{"compound": "CdZnPbGeO6", "space_group": "R3, no. 146", "method": "DFT (PBE)", "computed Eg^dir [eV]": 0.725}
{"compound": "TlLiNiF4", "space_group": "I4mm, no. 107", "method": "LDA+U", "computed VBM–CBM gap [eV]": 2.96}
{"compound": "GdGa2AlO6", "space_group": "R3, no. 146", "method": "MACE-MPA-0 (machine-learned potential)", "remark": "without LO-TO splitting", "highest optical phonon frequency at Γ [cm⁻¹]": 656}
{"compound": "Ru2SnSeS2", "space_group": "Pc, no. 7", "method": "SevenNet-0+D3(BJ) (machine-learned potential)", "ΔHf [eV/atom]": -0.55}
{"compound": "RbAuO2", "space_group": "Cmcm, no. 63", "method": "DFT (PBEsol)", "atomic volume [Å^3/atom]": 21.4, "observed": "volume = 20.89 Å³/atom (diffraction)"}
{"compound": "W3MoSe6Te2", "space_group": "P3m1, no. 156", "system": "-0.75% (0001) biaxial strain", "method": "MACE-MPA-0+D3(BJ) (machine-learned potential)", "atomic volume [Å^3/atom]": 21.3}
{"compound": "ordered CrS0.5Se0.5", "space_group": "P3m1, no. 156", "method": "DFT (PBEsol)", "remark": "without LO-TO splitting", "highest optical phonon frequency at Γ [cm⁻¹]": 309}
{"compound": "ordered ZnSe0.5Te0.5", "space_group": "P3m1, no. 156", "system": "+4.5% shear, axes [1-100] and [0001]", "method": "HSE06@PBE", "computed VBM–CBM gap [eV]": 1.34, "observed": "unstrained ZnSe0.5Te0.5 (alloy, F-43m): band gap = 2.12 eV"}
{"compound": "LiHfZr2", "space_group": "Pmm2, no. 25", "system": "uniaxially strained by +1.5% along [001]", "method": "PW91", "N(E) within ~0.2 eV of EF [states/eV per atom]": 1.224, "mean carrier speed at the Fermi energy [10⁵ m/s]": 2.499}
{"compound": "MgGe2SnS5", "space_group": "P3m1, no. 156", "method": "DFT-LDA", "atomic volume [Å^3/atom]": 19.4}
{"compound": "TiCo3O6", "space_group": "R3, no. 146", "method": "MACE-MPA-0 (machine-learned potential)", "atomic volume [Å^3/atom]": 10.1}
{"compound": "Mg3CdSnSiO8", "space_group": "R3m", "method": "vdW-DF2", "computed Eg^dir [eV]": 1.489}